formula; symmetry; case; experimental value; functional; remark; result
LiVTe2; No. 166; -; -; PW91; -; "density of states within about 0.2 eV of the Fermi level 0.948 states/eV per atom; mean Fermi velocity 1.157 10⁵ m/s; spin polarisation near the Fermi level 94.73 %; largest spin moment on one atom 1.972 μB"
Nb2SiC; No. 123; +1% (001) biaxial strain; -; r²SCAN; -; "density of states within about 0.2 eV of the Fermi level 0.510 states/eV per atom; mean Fermi velocity 5.962 10⁵ m/s"
BN; P-6m2; -1.5% uniaxial strain along [11-20]; unstrained BN (hexagonal, AA' stacking, P63/mmc): highest zone-centre phonon = 1366 cm⁻¹ (Raman spectroscopy); GFN1-xTB (tight binding); without LO-TO splitting; highest zone-center phonon 1297 cm⁻¹
AuInSSe; No. 156; -; -; PBE+D3; -; mean Fermi velocity 4.117 10⁵ m/s
Ta2W2Mo; No. 107; +2% (001) biaxial strain; -; PET-OMat-S (machine-learned potential); -; volume 17.2 Å³ per atom
W2S3Se; Pmc21; -; -; GFN1-xTB (tight binding); -; energy relative to the Pmm2 order -0.047 meV/atom
Ni3AuCu2Sn2; No. 6; +2.4% (001) biaxial strain; -; r²SCAN; -; volume 14.3 Å³ per atom
Mg4Hg3O7; No. 166; -; -; r²SCAN; doubtful; density of states within about 0.4 eV of the Fermi level 0.048 states/eV per atom
ordered AlSe0.625S0.375; No. 6; +2.4% (001) biaxial strain, out-of-plane dimension fixed; -; PBE+D3(BJ); -; electron effective mass 0.49 electron masses
ordered Cd0.25Zn0.75S; No. 156; -; Cd0.25Zn0.75S (alloy, P63mc): band gap = 3.2 eV (film, optical absorption); PBEsol0; -; computed band gap 3.19 eV
V3Mn3Sn2; Amm2; -; -; r²SCAN; doubtful; magnetic moment 0.57 μB per atom
ordered Ba0.5Sr0.5HfO3; No. 123; +1.5% (110) biaxial strain; -; PBEsol; -; strain normal to the (110) plane -0.997 %
Pb2SnTiO6; Pmm2; -; -; PBE; doubtful; hole mass (harmonic mean over directions) 0.697 m_e
PbSrZr2O6; Pmm2; -; -; PBE; -; "density 6.424 g/cm³; mean distance to the nearest neighbour 2.158 Å; lattice constant a 4.153 Å; lattice constant b 8.342 Å; lattice constant c 4.277 Å; mean distance from the Zr site to its 6 nearest neighbours 2.115 Å"
24R-SiC; R3m; +3.6% biaxial strain in the (0001) plane, other dimensions held; -; LDA; doubtful; energy relative to the unstrained cell 47.25 meV/atom
Cd6SSe3Te2; P3m1; -; -; Stillinger-Weber (force field); -; volume 29.2 Å³ per atom
ε-dititanium nitride; -; -; -; PBEsol; -; density of states within about 0.2 eV of the Fermi level 0.492 states/eV per atom
fcc nickel; -; -; saturation moment per atom = 0.6 μB (bulk value); r²SCAN; -; magnetic moment 0.75 μB per atom
Ti2SnGeO8; Cmm2; -; -; PBEsol; -; computed smallest direct gap 1.566 eV
Zr2VN3; No. 164; at the lattice parameters of Zr2NbN3; -; WC; -; magnetic moment 0.16 μB per atom
AlV; No. 123; -; -; PBE; -; volume 14.3 Å³ per atom
Pb2CuCdO4; No. 123; at a pressure of 6 GPa; -; PBE; -; "lattice constant a 3.796 Å; lattice constant c 8.820 Å; density 8.549 g/cm³; mean distance to the nearest neighbour 2.096 Å; change in volume -7.638 %"
TiTaAlC; No. 164; -1.5% (0001) biaxial strain; -; PET-OMat-S (machine-learned potential); -; "energy relative to the unstrained cell 6.917 meV/atom; mean in-plane stress, positive in tension -5.264 GPa"
SnSi9; I-4m2; +1% uniaxial strain along [001]; -; GFN1-xTB (tight binding); without LO-TO splitting; highest zone-center phonon 454 cm⁻¹
LaV2PbO6; No. 65; -; -; PBE+U; -; volume 12.4 Å³ per atom
Ru2Rh; No. 63; -2% (100) biaxial strain; -; PET-OMAD-S (machine-learned potential); -; volume 13.0 Å³ per atom
HgZn2S2Se; No. 156; -; -; LDA; -; volume 21.7 Å³ per atom
Mn2Cu3NiO6; No. 12; -; -; PBE+U; -; formation energy -1.39 eV per atom
WTiSi2; No. 6; +0.8% axial strain in the [100] direction; -; PET-MAD-S 1.6 (machine-learned potential); doubtful: it relaxed to a cell whose proportions differ from the given one's by over 8%; volume 14.4 Å³ per atom
ordered TiTa0.5Nb0.5O4; No. 6; +0.8% (100) biaxial strain; -; PET-OMat-S (machine-learned potential); -; volume 11.6 Å³ per atom
ordered SnMoSe3.5Te0.5; No. 6; -; -; LDA; -; computed band gap 0.00 eV
K2ZrWO6; P4/mmm; at 6 GPa; -; PBE; -; volume 13.1 Å³ per atom